Simulation summary

According to PBEsol, CaZrP2O8 (C2/m) has a heat of formation of -2.90 eV per atom.
At the PBEsol level, Mg2YAsO6 (R3) shows a calculated min. direct gap of 3.894 eV.
According to MACE-MPA-0 (machine-learned potential), Na2TlFeO4 (P2/m) has a bulk modulus of 91 GPa.
According to r2SCAN, FeInO4 (I41md) (keeping the FeAlO4 lattice) has a calculated VBM–CBM gap of 0.53 eV.
According to PBEsol, LaYSi2O7 (C2/m) (C2 order with 67% unlike pairs) has an atomic volume of 13.6 Å³/atom.
According to HSE06, In7GaP2As6 (Pmm2) ((001) biaxial strain, ε = +1%) has a calculated VBM–CBM gap of 0.57 eV.
At the r2SCAN level, Cu6BiSbSe8 (Amm2) (+2.4% biaxial strain in the (001) plane) shows a cell parameter a of 8.336 Å, a cell length b of 8.247 Å, a length of lattice vector c of 10.90 Å, a density of 5.955 g/cm^3, an average nearest-neighbor distance of 2.437 Å and a min. Sb–1NN distance of 2.662 Å.
According to r²SCAN-L, ScNi2 (Fd-3m) (-2% strain applied along the [001] axis) has a mean density of states in a window of roughly ±0.2 eV centred on EF of 0.715 states/eV per atom.
At the HSE06 level, TaNi7 (P-6m2) (remark: doubtful: a missing or small moment may come from starting with too little spin, or none) shows a heat of formation of 0.02 eV per atom.
At the r²SCAN0 level, SrZrO3 (Cmcm) shows a calculated min. direct gap of 6.223 eV.
At the SevenNet-l3i5 (machine-learned potential) level, ordered In0.25Sc0.75N (R3m) (+3.6% biaxial strain parallel to (0001), zero out-of-plane strain) shows an E_strain of 35.63 meV per atom and a ⟨σ∥⟩ (tension positive) of 9.775 GPa.
According to r2SCAN, InScN2 (P-3m1) (on the lattice of GaScN2) has a harmonic average of the effective mass of holes over crystal directions of 0.860 m₀.
Measurements on As (Cmce) find a band gap of 0.29 eV (quoted from a scanning tunnelling study). At the MGGAC level, As (P42/mnm) shows a calculated VBM–CBM gap of 0.00 eV.
At the rMS-RPBEl level, TiTa2Ge2 (P4/mbm) (+4.5% shear deformation between [001] and [100]) shows a mean density of states in a window of roughly ±0.2 eV centred on EF of 0.327 states/eV per atom.
According to HSE06, stannite-type Cu2ZnSnS4 (+2.25% strain applied along the [110] axis) has a calculated min. direct gap of 1.238 eV, an E_strain of 2.432 meV per atom and a uniaxial stress (+ tensile, − compressive) of 1.951 GPa.
At the HSE06 level, SrZnSn (P-6m2) shows a calculated VBM–CBM gap of 0.00 eV.
At the PBEsol level, BaRu2SbP (I4mm) shows an atomic volume of 21.6 Å³/atom.
According to HSE06, SrBi2TiO6 (R3) (remark: doubtful: the result may have an error that comes from the set-up or the analysis) has a lowest photon energy hν with α ≥ 10 μm⁻¹ of 4.155 eV, an optical reflectance for 589 nm light of 16.68 %, a real refractive index (589 nm) of 2.381, a real refractive index (193 nm) of 2.486 and an extinction coefficient at 193 nm of 1.485.
At the PBEsol level, NiSbO2 (C2221) ((100)-layered antiferromagnetic order) shows a net magnetic moment μ of 0.00 Bohr magnetons per atom.
According to PBEsol, Cd2IrO4 (P2/m) (keeping the Mn2IrO4 lattice) has a speed of sound (longitudinal, polycrystalline) of 5.182 km s⁻¹, a transverse elastic wave velocity in the polycrystal of 1.930 km s⁻¹ and a θD^el of 295.2 K.
According to TASK, La3O8 (P-62m) has a mean density of states in a window of roughly ±0.4 eV centred on EF of 1.276 states/eV per atom.
At the r2SCAN level, CsYMnCl6 (P-31c) shows an atomic volume of 34.1 Å³/atom.
According to r2SCAN, TiCu4Cd (F-43m) has an atomic volume of 13.5 Å³/atom.
At the r2SCAN level, Pb3SeTe2 (I4/mmm) (at 3 GPa) shows a calculated min. direct gap of 0.569 eV.
According to PET-OMat-S (machine-learned potential), Ru4NiCu3Al8 (Amm2) (+1% biaxial strain in the (010) plane) has an atomic volume of 13.4 Å³/atom.
At the BEEF-vdW level, Au2CuIn4 (R-3m) (keeping the Au2CuSn4 lattice) shows a mean density of states in a window of roughly ±0.2 eV centred on EF of 0.434 states/eV per atom.
At the rVV10 level, C12H12N2Te2 (P-1) (1 GPa) shows a calculated min. direct gap of 1.056 eV.
According to LAK, SeO3 (P-421c) has a conduction-band effective mass of 0.61 m₀.
At the r2SCAN level, Nb3Al (P4/mmm) (+4.5% shear deformation between [110] and [001]) shows an average nearest-neighbor distance of 2.776 Å, a min. Nb–1NN distance of 2.772 Å and a first-shell Nb bond distance (max.) of 3.394 Å.
According to MS-PBEl, RuNiF6 (R-3) has a mean density of states in a window of roughly ±0.2 eV centred on EF of 0.654 states/eV per atom, a spin polarisation near the Fermi level of -100 % and a maximum site-projected spin moment of 1.766 μB.
At the r2SCAN level, CaYAu2Sn2 (P-3m1) shows a mean density of states in a window of roughly ±0.2 eV centred on EF of 0.448 states/eV per atom.
At the LDA level, BaRu2SiP (I4mm) shows a mean density of states in a window of roughly ±0.2 eV centred on EF of 0.377 states/eV per atom.